DFT results

Q: What does LC-ωPBE give for ReK2RbO4 [I-4] ((001)-plane biaxial strain: -0.8%)?
A: The lowest zone-center optical phonon frequency (negative if imaginary) is 71.70 cm^-1.

Q: What does r2SCAN+D3(BJ) give for TiMgTeO6 [P312]?
A: The calculated minimum direct band gap is 2.976 eV.

Task: estimate the r²SCAN result for AlCu4Ti [Cmmm].
Answer: unit-cell edge length a 4.317 Å, b-axis length 8.153 Å, lattice parameter c 4.313 Å, ρ 7.198 g/cm3 and avg. NN distance r_NN 2.519 Å

In the lab, Zn2TiO4 (alloy, Fd-3m) shows a highest zone-centre phonon of 721 cm⁻¹ (295 K, polarized Raman).
Q: What does rigid-ion Morse (force field) give for dizinc titanate [P-3m1] (remark: without LO-TO splitting)?
A: The top zone-centre optical mode is 842 cm^-1.

Task: estimate the PET-OMat-S (machine-learned potential) result for CaBaSi4 [P-3m1].
Answer: formation enthalpy -0.34 eV per atom

Task: estimate the HSE06 result for Al3Cu2AgZrSc2 [Amm2].
Answer: calculated band gap 0.00 eV

Q: What does BLYP give for Zn4Cu6VTa [I4/mmm] (at 20 gigapascals)?
A: The DOS near E_F (about ±0.4 eV) is 0.453 states/eV per atom.

Q: What does MACE-MPA-0 (machine-learned potential) give for Pd2KH [Fd-3m]?
A: The formation enthalpy is -0.23 eV per atom.

Task: estimate the HISS result for silver(I) hexafluoroantimonate [R-3] (at 12 gigapascals).
Answer: lowest zone-center optical phonon frequency (negative if imaginary) 78.28 cm^-1

Task: estimate the PBEsol result for Ga5P4Sb [R3m].
Answer: lowest zone-center optical phonon frequency (negative if imaginary) 40.28 cm^-1, average κ_L at 300 K 22.31 W/m·K, lattice thermal conductivity perpendicular to the c axis at 300 K 27.72 W/m·K and mean κ_lat of the monoisotopic crystal at T = 300 K 23.15 W/m·K

Q: What does HISS give for LaBa3O4 [C2/m] ((001)-plane biaxial strain: -3%)?
A: The DOS near E_F (about ±0.2 eV) is 0.209 states/eV per atom, the E_strain is 20.00 meV atom⁻¹ and the avg. in-plane stress (+ = tension) is -5.697 GPa.

Task: estimate the r²SCAN result for RuSrBa2O6 [I4/m] (remark: not the ground state; without LO-TO splitting).
Answer: top zone-centre optical mode 737 cm^-1

Q: What does PBEsol give for Rb2PdH6 [Fm-3m] (+1.6% uniaxial strain along [110], other dimensions held)?
A: The lowest zone-center optical phonon frequency (negative if imaginary) is 71.86 cm^-1, the ε_∞ (isotropic average) is 2.826 and the zero-frequency electronic refractive index (directional average) is 1.681.

In experiments on MgSe (zinc blende, F-43m) at ambient pressure, the band gap is 4.05 eV (300 K).
Task: estimate the r²SCAN result for magnesium selenide [P4_2/mnm] (at 3 gigapascals).
Answer: calculated minimum direct band gap 3.487 eV

Q: What does HSE06 give for ZrCdAg2Te4 [I-42m]?
A: The calculated minimum direct band gap is 1.572 eV and the direction-averaged hole mass m_h (harmonic mean) is 0.741 m₀.

Q: What does r²SCAN give for MoCu2Br6 [R-3] (remark: doubtful: the run may have ended in a false, metastable or unconverged electronic or spin state)?
A: The DOS near E_F (about ±0.2 eV) is 1.144 states/eV per atom, the DOS spin polarization near E_F is -43.34 % and the maximum spin magnetic moment on a single atom is 2.328 μ_B.